Calculated properties

With PET-OMat-S (machine-learned potential), we obtain for Pt1 Ru2 W1 (#38) (under biaxial strain of -2% in the (001) plane) an energy relative to the unstrained structure of 17.73 meV per atom and an avg. in-plane stress (+ = tension) of -9.900 GPa.

Calculations on Zr5Al2Si3 (R-3m) with r2SCAN+D3(BJ)-ATM yield an average volume per atom of 20.7 A^3/atom.

With LDA (VWN), we obtain for Ir3PtAl4 (P2/m) an electronic DOS in a window of about ±0.2 eV centered on the Fermi energy of 0.348 states/eV per atom.

Calculations on monteponite (CdO) with PBEsol yield an electronic DOS in a window of about ±0.2 eV centered on the Fermi energy of 0.236 states/eV per atom and a ⟨vF⟩ of 2.312 10⁵ m/s.

With PET-OMat-S (machine-learned potential), we obtain for Cs4 K1 Rb1 Sb2 (#189) a shear modulus (VRH average) of 6.96 GPa, a Young's modulus (Voigt–Reuss–Hill average) of 16.70 GPa, a C11 of 18.25 GPa, a C12 of 5.76 GPa, a C13 of 4.36 GPa and a C33 of 17.76 GPa.

Calculations on Fe6 Mn3 Ni4 Pd2 (#2) with PBEsol (remark: doubtful) yield an average volume per atom of 11.0 A^3/atom.

In experiments on InSe (P-6m2), the band gap is 1.31 eV (4 K, near-band-edge photoluminescence peak). Calculations on epsilon-InSe with GW (G₀W₀@HSE06) yield a computed smallest direct gap of 1.492 eV.

Calculations on C6HI2N3O6 (#5) with rVV10 yield a cell length a of 10.41 Å, a unit-cell edge length b of 8.190 Å, a unit-cell edge length c of 6.387 Å, a volumetric mass density of 2.884 g/cm3, a mean distance to the closest neighbouring atom of 1.365 Å and an interaxial angle β in the conventional cell of 100.6 deg.

With PBEsol, we obtain for Ge5 Mg3 P6 Sn1 (#8) an electronic DOS in a window of about ±0.4 eV centered on the Fermi energy of 0.245 states/eV per atom.

Calculations on La2PdNiBi2 (P-6m2) with AM05 yield a heat of formation of -0.75 eV/atom.

Calculations on Ir2Pd2CoNi3Si4 (Fmm2) with r2SCAN yield a longest center-to-vertex distance in the Co coordination polyhedron of 2.474 Å.

Calculations on F6 Ti1 V1 (#139) with r2SCAN yield a computed bandgap energy of 0.50 eV.

Calculations on Mn1 O6 Pb2 Re1 (#225) with PBEsol (remark: doubtful) yield an average volume per atom of 12.2 A^3/atom.

With HSE06, we obtain for K3Li2Nb5O15 (P4/mbm) (+3% biaxial strain in the (110) plane, other dimensions held) a mean distance to the closest neighbouring atom of 2.111 Å, a shortest Li nearest-neighbour distance of 2.110 Å and a longest center-to-vertex distance in the Li coordination polyhedron of 2.292 Å.

With PET-OMAD-S (machine-learned potential), we obtain for Cd2 Hg2 S2 Se1 Te1 (#8) (R3m ordered phase) an average volume per atom of 28.1 A^3/atom.

Calculations on Fe7Al (Fm-3m) (on the lattice of Ni7Al) with PBEsol+DMFT yield a largest local d moment surviving at long times in the paramagnet of 1.036 μ_B, a maximum equal-time d-shell moment of 2.029 μ_B and a quasi-particle mass in units of the bare band mass of 2.521.

With r2SCAN, we obtain for Al1 Ca8 Cd1 Zn6 (#65) a heat of formation of -0.24 eV/atom.

With r2SCAN, we obtain for Ga1 Ni3 (#139) an electronic DOS in a window of about ±0.2 eV centered on the Fermi energy of 1.260 states/eV per atom, a ⟨vF⟩ of 1.896 10⁵ m/s, a shear modulus (VRH average) of 70.16 GPa, a Young's modulus (Voigt–Reuss–Hill average) of 188.9 GPa, a C11 of 280.4 GPa and a C12 of 138.8 GPa.

Calculations on Pt3Ni2Al (Cmmm) with SevenNet-0 (machine-learned potential) yield an average volume per atom of 13.8 A^3/atom.

Calculations on Hg1 S2 Se2 Zn3 (#160) (under biaxial strain of +2% in the (0001) plane) with MACE-MPA-0 (machine-learned potential) yield an energy relative to the unstrained structure of 5.558 meV per atom and an avg. in-plane stress (+ = tension) of 1.847 GPa.

With LDA, we obtain for Hf4ZrRh (P4/mmm) (+1% uniaxial strain along [001], other dimensions held) an electronic DOS in a window of about ±0.2 eV centered on the Fermi energy of 1.046 states/eV per atom.

Calculations on Cl6 Cs1 P1 (#216) with r2SCAN yield a bulk modulus B0 of 6 GPa.

Calculations on TiMnO4 (P21/c) (+2% biaxial strain in the (001) plane) with BEEF-vdW yield a largest local spin magnetic moment μ_spin of 2.626 μ_B.

With PET-OMAD-S (machine-learned potential), we obtain for BaZnHgGa2 (Imm2) a bulk modulus B0 of 49 GPa.

Calculations on Ag2 Cl6 Te1 (#148) (under biaxial strain of -1% in the (11-20) plane) with rev-vdW-DF2 yield an energy relative to the unstrained structure of 0.518 meV per atom and an avg. in-plane stress (+ = tension) of -0.266 GPa.

Experiment gives Si (Fd-3m) a volume of 20.02 Å³/atom (diffraction). With SCAN+rVV10, we obtain for ST12 Si an average volume per atom of 18.0 A^3/atom.

Calculations on GaAl3P3Sb (R3m) with MACE-MPA-0 (machine-learned potential) yield a shear modulus (VRH average) of 40.25 GPa, a Young's modulus (Voigt–Reuss–Hill average) of 103.7 GPa, a C11 of 142.0 GPa, a C12 of 54.03 GPa, a C13 of 47.52 GPa and a C33 of 154.5 GPa.

Experiment gives unstrained MgCuSb (F-43m) a volume of 19.55 Å³/atom (diffraction). With PET-OMat-S (machine-learned potential), we obtain for half-Heusler MgCuSb (under biaxial strain of +3% in the (001) plane) an average volume per atom of 20.8 A^3/atom.

Calculations on Cd1 Mg4 Pd3 (#166) with PET-OMat-S (machine-learned potential) yield a heat of formation of -0.57 eV/atom.

With SOGGA11, we obtain for HfNb2WC3 (R3m) an electronic DOS in a window of about ±0.2 eV centered on the Fermi energy of 0.363 states/eV per atom.

Calculations on Se2S (P21) with HSE06+D3 yield an average volume per atom of 29.8 A^3/atom.

Calculations on Ga5 In1 Se3 Te3 (#8) (under biaxial strain of +1% in the (001) plane) with r2SCAN+D3(BJ) yield a longest center-to-vertex distance in the Te coordination polyhedron of 2.824 Å and a strain perpendicular to the (001) plane of -0.175 %.